According to PET-MAD-S 1.6 (machine-learned potential), NaTlGeF6 (space group F-43m) (remark: without LO-TO splitting) has a highest zone-center phonon of 602 cm⁻¹.
At the GGA-PBEsol level, Rb2AgInBr6 (space group Fm-3m) (-1.2% biaxial strain in the (001) plane) shows a density of 4.595 g/cm³, a mean distance to the nearest neighbour of 2.899 Å, a shortest distance from Br to its first shell of neighbours of 2.666 Å, a longest distance from Br to its first shell of neighbours of 2.794 Å and a strain normal to the (001) plane of 1.005 %.
At the GGA-PBEsol level, cubic CsPbBr3 (space group Pm-3m) shows a bulk modulus of 22 GPa. In experiments on CsPbBr3 (orange 3D perovskite, Pnma), the bulk modulus is 15 GPa (single crystal, high-pressure single-crystal XRD).
According to r²SCAN, half-Heusler MgAuSn has a lowest optical phonon at the zone centre (negative if imaginary) of 132.9 cm⁻¹.
According to revPBE, ZrTiS4 (space group P4/nbm) (started as P4/nbm) has a calculated band gap of 0.34 eV.
At the PET-OMAD-S (machine-learned potential) level, Zr3WN4 (space group P-6m2) (remark: without LO-TO splitting) shows a highest zone-center phonon of 626 cm⁻¹.
At the GGA-PBEsol level, rock-salt stannous sulfide shows a longitudinal speed of sound in a polycrystal of 4.565 km/s, a transverse speed of sound in a polycrystal of 2.585 km/s and an elastic Debye temperature of 296.1 K. Experiment gives SnS (Pnma) a longitudinal speed of sound of 3715 m/s (ultrasonic pulse echo) and a transverse speed of sound of 1701 m/s (ultrasonic pulse echo). Experiment gives SnS (phase not stated) a Debye temperature of 270 K (80 K).
According to GGA-PBE, TiTaRu2 (space group P4/mmm, No. 123) (strained +3% in shear between [100] and [001]) has a density of states within about 0.2 eV of the Fermi level of 0.774 states/eV per atom, a mean Fermi velocity of 3.255 10⁵ m/s, an energy relative to the unstrained cell of 3.764 meV/atom and a shear stress of 2.646 GPa.
According to GGA-PBEsol, BaPb2Sn3O9 (space group P4/mmm, No. 123) (+4.5% [110] uniaxial strain, lateral dimensions fixed) has an energy relative to the unstrained cell of 20.93 meV/atom and a uniaxial stress, positive in tension of 10.81 GPa.
At the PET-MAD-S 1.6 (machine-learned potential) level, InGaAlSb3 (space group P3m1, No. 156) (remark: without LO-TO splitting) shows a highest zone-center phonon of 313 cm⁻¹.
At the r²SCAN level, PtMn (space group R-3m) (remark: not the ground state) shows a magnetic moment of 2.18 μB per atom.
According to rev-vdW-DF2, ordered MgSe0.25Te0.75 (space group P4mm, No. 99) has a density of 4.014 g/cm³, a mean distance to the nearest neighbour of 2.770 Å, a lattice constant a of 4.753 Å, a lattice constant c of 10.23 Å and a mean distance from the Mg site to its 8 nearest neighbours of 3.077 Å.
At the DFT-LDA level, MgCdGe2O4 (space group P4mm, No. 99) shows a formation energy of -1.59 eV per atom.
According to GGA-PBEsol, Sr2SeSO2 (space group Cm, No. 8) (remark: doubtful: the cells may differ in a second way, such as a distortion that only some of them made, so their differences needn't come from the stated change) has an energy relative to the R3m order of -18.96 meV/atom.
According to PW91, Y6ScGaN8 (space group P2/m, No. 10) (remark: doubtful: it includes the strain energy of another functional's geometry) has a formation energy of -1.52 eV per atom.
According to GGA-PBEsol, Ba2YNbO6 (space group Fm-3m) (+2% biaxial strain in the (111) plane, other dimensions held) has a lowest optical phonon at the zone centre (negative if imaginary) of -85.92 cm⁻¹, a mean electronic relative permittivity of 4.867, a long-wavelength refractive index (mean over directions) of 2.206 and a birefringence (extraordinary less ordinary index) of -0.003.
According to HSE06@PBE, In2GaAlS6 (space group P-6m2, No. 187) (at 2 GPa) has a calculated band gap of 1.20 eV.
According to MACE-MPA-0 (machine-learned potential), In5Al2P2As5 (space group R3m) (remark: without LO-TO splitting) has a highest zone-center phonon of 334 cm⁻¹.
According to GGA-PBE, K2La2Ti3O10 (space group I4/mmm) (remark: doubtful) has a hole mass (harmonic mean over directions) of 1.991 m_e.
According to GGA-PBEsol, calcium magnesium silicide (space group Pnma, No. 62) ((001) biaxial strain, ε = -1.5%) has an energy relative to the unstrained cell of 3.822 meV/atom and a mean in-plane stress, positive in tension of -1.832 GPa.
At the GGA-PBEsol level, Ca2NiWO6 (space group Fm-3m, No. 225) shows a bulk modulus of 169 GPa.
At the PBE+U level, NaV3S2O14 (space group R32) shows a volume of 13.4 Å³ per atom.
At the WC level, ordered W0.75Mo0.25O3 (space group Pmm2, No. 25) (remark: doubtful: it includes the strain energy of another functional's geometry) shows a formation energy of -2.13 eV per atom.
At the RPBE level, PtCo3SiS2 (space group R-3m, No. 166) (at 20 GPa) shows a density of states within about 0.2 eV of the Fermi level of 0.904 states/eV per atom, a spin polarisation near the Fermi level of 7.54 % and a largest spin moment on one atom of 0.368 μB.
According to r²SCAN, LaLuAl2O6 (space group R32, No. 155) ((0001) biaxial strain, ε = -2.4%) has a volume of 10.1 Å³ per atom.
According to PBE+D3, tetragonal LaOF (space group P4/nmm) (-1.2% uniaxial strain along [110]) has a calculated band gap of 4.63 eV.
According to GGA-PBE, MgAu4Sn (space group F-43m) has a density of states within about 0.2 eV of the Fermi level of 0.363 states/eV per atom.
According to GGA-PBE, RuCuAl4 (space group I422, No. 97) has a density of states within about 0.2 eV of the Fermi level of 0.512 states/eV per atom.
At the PBE+U level, Mg6Eu2YNi9 (space group P6/mmm) shows a largest spin moment on one atom of 6.730 μB.
According to Stillinger-Weber (force field), Hg7Se2Te5 (space group R3m) (remark: without LO-TO splitting) has a highest zone-center phonon of 203 cm⁻¹.
According to GGA-PBEsol, AuMn (space group Pm-3m, No. 221) (cell parameters taken from VMn) (remark: without LO-TO splitting) has a highest zone-center phonon of 319 cm⁻¹.
At the GGA-PBE level, Sn2Ge3SiN8 (space group C2/m, No. 12) (under uniaxial strain of +1.6% in the [100] direction) shows an energy relative to the unstrained cell of 3.139 meV/atom and a uniaxial stress, positive in tension of 5.660 GPa.